DFT results

With MACE-MPA-0 (machine-learned potential), we obtain for CoAl4 (I4/m) a mean atomic volume of 14.0 Å3/atom.
Calculations on HfSnSe<sub>4</sub> (No. 166) (P = 6 GPa) with DFT-r2SCAN yield a mean atomic volume of 21.4 Å3/atom.
Calculations on Cu (Fm-3m) with DFT-PBE yield a mean atomic volume of 11.9 Å3/atom. Measurements on it find a volume of 11.60 Å³/atom (diffraction).
With PBE+D3(BJ), we obtain for ordered GaP<sub>0.25</sub>As<sub>0.75</sub> (No. 121) a mean atomic volume of 22.4 Å3/atom.
With DFT-PBEsol, we obtain for thortveitite-type magnesium pyrophosphate ((001) in-plane biaxial strain of -0.8%) a mean atomic volume of 10.6 Å3/atom. In experiments on unstrained Mg2P2O7 (C2/m), the volume is 10.69 Å³/atom (diffraction).
Calculations on KY<sub>2</sub>CuS<sub>4</sub> (No. 63) with DFT-PBEsol yield a mean atomic volume of 21.9 Å3/atom. As measured, it has a volume of 22.50 Å³/atom (diffraction).
Calculations on NbP (niobium phosphide) (No. 194) with DFT-PBE yield a mean atomic volume of 16.3 Å3/atom.
With rev-vdW-DF2, we obtain for PbGe<sub>2</sub>C (No. 156) (P = 1 GPa) a mean atomic volume of 19.3 Å3/atom.